Simulation summary

Formula  Symmetry  Case  Functional  Remark  Calculated energy band gap [eV]  experimental value
ordered Ge<sub>0.5</sub>Si<sub>2.5</sub>N<sub>4</sub>  I-4  ε_[110] = -3%, uniaxial  HSE06  -  5.19  -
TiPt<sub>2</sub>NiSi<sub>4</sub>  Pm  ε_[010] = +2.25%, uniaxial  BLYP  -  0.00  -
gallium monosulfide  R3m  ε_[0001] = +1.2%, uniaxial  PBE  -  1.60  GaS (3-layer polytype, R3m): band gap 2.53 eV (nanostructure, optical)
Mg<sub>6</sub>S<sub>5</sub>Se  P3m1  -  r2SCAN  -  3.46  -
SrCr<sub>2</sub>As<sub>2</sub>  I4/mmm  -  PBE  -  0.00  band gap 0 eV (metallic, no gap)
Sn3GeO8  C2/m  -  PBEsol  -  0.88  -
Cs<sub>6</sub>ZnSnS<sub>6</sub>  Cm  biaxially strained by -1.2% in the (100) plane  PBEsol+D3(BJ)  -  1.97  -
EuSrTi<sub>2</sub>O<sub>6</sub>  I-42m  biaxially strained by -1% in the (100) plane  PBEsol  -  0.00  -
rock-salt LaP  Fm-3m  -  PBE0  doubtful: the step to a band edge, which was taken from another method's bands, may not hold here  0.78  -
SrPbHf<sub>2</sub>O<sub>6</sub>  P4/mmm  at the lattice parameters of SrPbTi<sub>2</sub>O<sub>6</sub>  PW91  -  3.54  -
BaSrZr<sub>2</sub>O<sub>6</sub>  P4/mmm  under 4 GPa pressure  PBE  -  3.26  -
SiGe  P3m1  -  HSE06@PBE  -  0.98  Si0.5Ge0.5 (alloy, amorphous): optical gap 1.43 eV (film, hydrogenated a-Si,Ge:H, about 50 at.% Ge, magnetron sputtered, Tauc plot)
NbMoN<sub>2</sub>  Cm  biaxially strained by -2% in the (001) plane  PBEsol  -  0.00  -
Ba<sub>2</sub>TiNbO<sub>6</sub>  P4/mmm  -  PBE  -  0.00  -
Pt<sub>3</sub>CoGeSi<sub>3</sub>  Pm  -  WC  -  0.00  -
titanium orthosilicate  Cmmm  biaxially strained by +1.6% in the (010) plane  TPSS  -  1.30  -
CaMgTe2  P3m1  +3.6% biaxial strain in the (0001) plane, other dimensions held  PBE0@PBE  -  3.45  -
ordered Ba<sub>0.75</sub>Sr<sub>0.25</sub>O  Pm-3m  -  HSE06  -  3.51  -
GeSi<sub>2</sub>N<sub>4</sub>  Pm  under 5 GPa pressure  GFN1-xTB (tight binding)  -  3.99  -
ordered InSe<sub>0.5</sub>S<sub>0.5</sub>  Cm  -  HSE06@PBE  -  1.29  -
ZnTeO<sub>4</sub>  F-43m  -  HSE06@PBE  -  3.59  -
In<sub>3</sub>Al<sub>3</sub>N<sub>2</sub>As<sub>4</sub>  P3m1  -  optB88-vdW  -  0.00  -
hexagonal-diamond germanium  P6<sub>3</sub>/mmc  -  PBE0  doubtful: the step to a band edge, which was taken from another method's bands, may not hold here  0.00  -
corundum-type gallium sesquioxide  -  -  WC  -  2.77  band gap 5.1 eV (α, corundum)
Ge3CO8  C2  on the lattice of Si3CO8  HSE06@PBE  -  5.40  -
CrTaN2  P4/mmm  spins alternating (001) planes  TPSS  -  0.00  -
GeSi<sub>5</sub>  P3m1  ε_[0001] = -1%, uniaxial  HSE06@PBE  -  1.04  -
GeTiO<sub>4</sub>  P6<sub>3</sub>mc  -  PBE  -  4.25  -
ordered Hf<sub>0.25</sub>Ti<sub>0.75</sub>Si<sub>2</sub>  Amm2  -3% biaxial strain in (100), no Poisson relaxation  PBEsol  -  0.00  -
TiSi<sub>5</sub>N<sub>8</sub>  F-43m  -  HSE06  -  4.62  -
cobalt monoselenide  P6<sub>3</sub>/mmc  ε_[0001] = +0.5%, uniaxial  PBE+rVV10L  -  0.00  -
CdHgSeTe  P3m1  biaxially strained by -3% in the (0001) plane  HSEsol  -  0.00  -